* monoclinic ZrO2 [P21/c], (001) surface, 10.6 Å film: HSE06@PBE computed bandgap 5.8 eV; vs experimental value: bulk ZrO2 (P21/c): band gap 5.5 eV
* Mg₂SnGe₅O₈ [Pm]: HSE06@PBE computed bandgap 1.7 eV
* (112̄0) In₄NPAs₂ surface [R3m], 6.1 Å slab: r2SCAN meta-GGA computed bandgap 0.8 eV
* ZnTiAs2S8 [C2], sheet, 2 layers: r²SCAN+D3(BJ) computed bandgap 0.6 eV
* ordered Ga₀.₅Al₀.₅As [Pmn2₁]: HSE06@PBE computed bandgap 1.6 eV
* wurtzite MgTe [P63mc], (10-10) surface, 11.9 Å film: HSE06@PBE computed bandgap 3.3 eV; vs experimental value: bulk MgTe (β, wurtzite, P63mc): band gap 3.49 eV (direct)
* (112̄0) InGaAsBi surface [R3m], 4.4 Å slab: HSE06+D4 computed bandgap 1.7 eV
* MoSeTe [Cm], ultrathin sheet, 2 ML: PBE+D3(BJ) computed bandgap 1.0 eV
* (110) Cs₂YAgF₆ surface [Fm3̄m], 13.3 Å slab: DFT (PBE) computed bandgap 2.8 eV
* Si₂GeC [P4̄m2]: AM05 computed bandgap 0.0 eV
* (001) IrGe surface [Pnma], 6.3 Å slab: rev-vdW-DF2 computed bandgap 0.0 eV; vs experimental value: bulk IrGe (Pnma): band gap 0 eV (a metal, no gap)
* H₂FeO₂ [P3̄m1], ultrathin sheet, 2 ML: LDA+U computed bandgap 1.3 eV
* (010) InGaAlAs₃ surface [Imm2], 8.3 Å slab: DFT (PBEsol) computed bandgap 1.0 eV
* ordered Mg₀.₅Zn₀.₅Se [P3m1]: HSE06@PBE computed bandgap 2.7 eV
* Zn₄TeS₂Se [Pm]: r²SCAN0 computed bandgap 2.7 eV
* (100) t-HfO₂ surface, 5.4 Å slab: optB88-vdW computed bandgap 2.7 eV; vs experimental value: bulk HfO2 (amorphous): band gap 5.7 eV (electron energy loss spectroscopy)
* ZrSeTe [P3m1]: r²SCAN+D3(BJ) computed bandgap 0.0 eV
* HfSTe [P3m1], ultrathin sheet, 5 ML: LDA+SOC computed bandgap 0.0 eV
* SnSSe [P3m1], sheet, 3 layers: HSE06@PBE computed bandgap 1.3 eV; vs experimental value: SnSSe (alloy, P-3m1): band gap 1.59 eV (nanostructure, diffuse reflectance)
* (112̄0) ordered Sn₀.₅Ge₀.₅ surface [R3̄m], 6.6 Å thick hydrogen-passivated film: DFT (PBE) computed bandgap 0.8 eV
* BP [P6₃/mmc], ultrathin sheet, 2 ML: HSE06 hybrid DFT computed bandgap 0.8 eV; vs experimental value: bulk BP (F-43m): band gap 2.0 eV (300 K)
* 1T-SnSe₂ [P3̄m1]: HSEsol computed bandgap 0.9 eV; vs experimental value: band gap 1.0 eV (CdI2 type (C6), indirect)
* Y2ScGaAl2N6 [C2]: DFT-LDA computed bandgap 1.0 eV
* α-GeTe [R3m]: HSE06 hybrid DFT (remark: doubtful: the k-points may have missed a band edge, or a crossing of bands) computed bandgap 0.8 eV; vs experimental value: band gap 0.6 eV (distorted rock salt)